Simulation summary

When Mg2Ti3O8 in P-1 (gap: G0W0, wavelength: 589, thickness: 500) is calculated with r²SCAN with independent particles and G0W0's gap, at long wavelengths, the n(0) (IPA) is 2.04 and the long-wavelength birefringence in the independent-particle approximation is 0.200. When Mg6NbO8 in Cmme (gap: G0W0, wavelength: 589, thickness: 500) is calculated with r²SCAN with independent particles and G0W0's gap, at long wavelengths, the n(0) (IPA) is 1.87 and the long-wavelength birefringence in the independent-particle approximation is 0.259. We ran r²SCAN with independent particles and G0W0's gap, at long wavelengths on LiLuMg18Se16S4 in P3m1 (gap: G0W0, wavelength: 589, thickness: 500) and found that its n(0) (IPA) is 2.27 and its long-wavelength birefringence in the independent-particle approximation is 0.002. When MgWO4 (P2/c) is measured, the refractive index is 1.988 (at 633 nm, least principal value, prism coupler). When MgWO4 in C2/m (gap: own, wavelength: 589, thickness: 500) is calculated with r²SCAN with independent particles and r²SCANh's gap, at long wavelengths, the n(0) (IPA) is 2.02 and the long-wavelength birefringence in the independent-particle approximation is 0.071.